Q: What does DFT (PBE) give for cadmium selenate (CdSeO4) [Cmcm] (on the lattice of MgSeO4)?
A: The calculated bandgap energy is 2.21 eV.

Task: estimate the DFT (r2SCAN) result for TaNb3C4 [Pmmm].
Answer: volume 11.2 Å³ per atom

Task: estimate the DFT (r2SCAN) result for CoRhRu2 [Pmm2] (+1% biaxial strain in the (001) plane).
Answer: density of states N(E) averaged over approximately E_F ± 0.4 eV 1.042 states/eV per atom and largest single-site spin moment (m_max) 1.848 Bohr magnetons

Task: estimate the DFT (LDA) result for Cl5IPbSnTl2 [Pmmm].
Answer: reciprocal of the direction-averaged inverse hole effective mass 0.121 m₀

Task: estimate the DFT (PBE) result for Al2AsSb [R3m] (+1% biaxial strain in the (11-20) plane).
Answer: strain perpendicular to the (11-20) plane -0.563 %

Task: estimate the DFT (r2SCAN) result for elemental silicon-II (+2.4% uniaxial strain along [110]) (remark: without LO-TO splitting).
Answer: highest Γ-point phonon frequency 304 cm-1
In experiments on unstrained Si (Fd-3m), the highest zone-centre phonon is 523 cm⁻¹ (298 K, Raman scattering).

Task: estimate the MACE-MPA-0+D3(BJ) (machine-learned potential) result for lanthanum yttrium sulfide (LaYS3) [P3m1] (-0.5% uniaxial strain along [11-20]).
Answer: lowest zone-centre optic mode frequency (negative when imaginary) 73.81 cm-1

Task: estimate the SevenNet-l3i5 (machine-learned potential) result for Ge3Sn [R3m] (-3% uniaxial strain along [11-20]).
Answer: E_strained − E_unstrained 4.247 meV/atom and uniaxial normal stress (compression negative) -1.743 GPa

Task: estimate the mBJ result for Ge2HfO8Sn [I-4] (remark: doubtful).
Answer: reciprocal of the direction-averaged inverse hole effective mass 1.614 m₀

Q: What does DFT (PBE) give for elemental selenium (Se) [Pmma]?
A: The density of states N(E) averaged over approximately E_F ± 0.2 eV is 0.499 states/eV per atom.

Task: estimate the DFT (PBE) result for face-centered cubic elemental ruthenium.
Answer: volume 13.9 Å³ per atom
Experimentally, Ru (P63/mmc) has a volume of 13.57 Å³/atom (diffraction).

Task: estimate the hybrid DFT (HSE06) result for ScInGa2O6 [R3] (+2.4% biaxial strain in the (0001) plane).
Answer: calculated minimum vertical band gap 4.150 eV

Q: What does r2SCAN+rVV10 give for AlGaIn3N8Y3 [Cm] (+2.4% uniaxial strain along [001])?
A: The reciprocal of the direction-averaged inverse hole effective mass is 1.150 m₀.

Task: estimate the DFT (PBEsol) result for Al4Ba [I4/mmm] (remark: without LO-TO splitting).
Answer: highest Γ-point phonon frequency 340 cm-1

Task: estimate the DFT (LDA) result for BN2Sc [P-3m1].
Answer: formation energy per atom -0.49 eV per atom

Q: What does DFT (PBEsol) give for monoclinic wolframite scandium orthoniobate (-2% biaxial strain in the (001) plane)?
A: The volume is 11.3 Å³ per atom.

Q: What does PBE+D3(BJ) give for HfSSe [P-3m1]?
A: The shear modulus (VRH average) is 27.27 GPa, the Young's modulus (Voigt–Reuss–Hill average) is 65.96 GPa, the C11 is 129.1 GPa, the C12 is 23.63 GPa and the C13 is 9.12 GPa.

Task: estimate the optB88-vdW result for Co2NiPd [P2_1/m].
Answer: density of states N(E) averaged over approximately E_F ± 0.2 eV 1.121 states/eV per atom, spin polarization near E_F -73.94 % and largest single-site spin moment (m_max) 1.725 Bohr magnetons

Q: What does DFT (r2SCAN) give for Co5Fe6Ni [Cmmm] (-1% biaxial strain in the (001) plane)?
A: The magnetic moment is 2.32 μ_B/atom.

Q: What does PBE+D3(BJ) give for Se5Te3W4 [Cm] (+1.6% biaxial strain in the (100) plane)?
A: The unit cell dimension a is 26.95 Å, the lattice parameter b is 3.415 Å, the cell parameter along the c axis is 5.894 Å, the density is 9.454 g cm⁻³, the average nearest-neighbor distance is 2.591 Å and the shortest bond length from W to its first coordination sphere is 2.543 Å.

Task: estimate the MACE-MPA-0 (machine-learned potential) result for Co2CuAl2 [P3m1] (remark: without LO-TO splitting).
Answer: highest Γ-point phonon frequency 372 cm-1

Q: What does DFT (LDA) give for Cu2SSnTe3Zn [P1] (remark: doubtful)?
A: The density of states N(E) averaged over approximately E_F ± 0.2 eV is 0.053 states/eV per atom.

Q: What does DFT (PBEsol) give for RuNiSi2 [Pmc21]?
A: The shear modulus (VRH average) is 116.0 GPa, the Young's modulus (Voigt–Reuss–Hill average) is 293.9 GPa, the Voigt-Reuss-Hill Poisson ratio ν_VRH is 0.267, the aggregate compressional wave velocity V_P is 7.153 km s⁻¹, the isotropic aggregate V_S is 4.034 km s⁻¹ and the θ_D from elastic constants is 574.5 K.

Q: What does DFT (PBEsol) give for CoPd2RuSi8 [P4mm] (-1.5% biaxial strain in the (001) plane)?
A: The density of states N(E) averaged over approximately E_F ± 0.4 eV is 0.299 states/eV per atom, the E_strained − E_unstrained is 2.465 meV/atom and the mean in-plane stress σ_∥ (positive = tensile) is -1.567 GPa.